1. Na$_{2}$HgF$_{4}$ (space group C2/m), (010) face, t$_{film}$ = 8.5 Å: BEEF-vdW (remark: doubtful: it includes the strain energy of another functional's geometry) E$_{surf}$ 0.46 J/m2
2. Sr2PbO4-type dicadmium stannate, neutral tin interstitial (Sn$_{\mathrm{i}}$), 28-atom supercell, elemental reference states: SCAN (remark: doubtful: it includes the strain energy of another functional's geometry) ΔE$_{f}$ 5.87 eV
3. IrIn (space group C2/m), (010) surface, 8.9 Å film: r2SCAN+SOC workfunction 4.69 eV
4. BaPdSnSi2 (space group I4mm): WC electronic density of states near the Fermi level (within about 0.4 eV) 0.344 states/eV per atom
5. Rb$_{2}$Cu$_{2}$ZrS$_{4}$ (space group C2/m), (010) face, t$_{film}$ = 7.6 Å: r2SCAN+rVV10 E$_{vac}$ − E$_{CBM}$ 2.55 eV
6. scandium monoselenide (space group P6$_{3}$/mmc): GGA-PBEsol V/N 19.8 A^3/atom [experimental value: ScSe (Fm-3m): volume 20.09 Å³/atom (diffraction)]
7. Au$_{3}$Ag$_{8}$ (space group C2/m), (100) face, t$_{film}$ = 13.1 Å: HISS electronic density of states near the Fermi level (within about 0.2 eV) 0.241 states/eV per atom
8. CaLaAgSi3 (space group Fmmm), As substituting for Si (site 1 of 2), 1 in 12: HSE substitution energy E$_{sub}$ -0.20 eV
9. AcScTeO$_{6}$ (space group P312), neutral scandium interstitial (Sc$_{\mathrm{i}}$), 27-atom supercell, elemental reference states: GGA-PBEsol ΔE$_{f}$ -2.79 eV
10. Hf$_{3}$ZrSe$_{8}$ (space group R-3m): r2SCAN+D3(BJ) bulk modulus 34 GPa
11. Y$_{3}$Al$_{4}$Ge$_{2}$ (space group P31m), neutral nitrogen interstitial defect (N$_{\mathrm{i}}$), 27-atom supercell: HSE electronic density of states near the Fermi level (within about 0.4 eV) 0.282 states/eV per atom
12. Hf$_{2}$Se$_{3}$ (space group R-3): SCAN (remark: doubtful: it includes the strain energy of another functional's geometry) formation energy per atom -1.36 eV/atom
13. HgZnC$_{4}$N$_{4}$Se$_{4}$ (space group P1): HSE lattice parameter a 11.35 Å, unit-cell edge length c 5.367 Å
14. Au14CuIn (space group Amm2), neutral Au vacancy (site 1 of 7), 32-atom cell: SG4 electronic density of states near the Fermi level (within about 0.4 eV) 0.298 states/eV per atom
15. SnZnTe$_{2}$ (space group P6$_{3}$mc), two-dimensional crystal, 2 monolayers: HSE06+D3(BJ) (remark: doubtful) ionization potential 6.09 eV
16. ScPdGa$_{5}$ (space group P4/mmm), neutral palladium monovacancy (V$_{\mathrm{Pd}}$), 28-atom supercell, elemental reference states: r²SCAN ΔE$_{f}$ 1.74 eV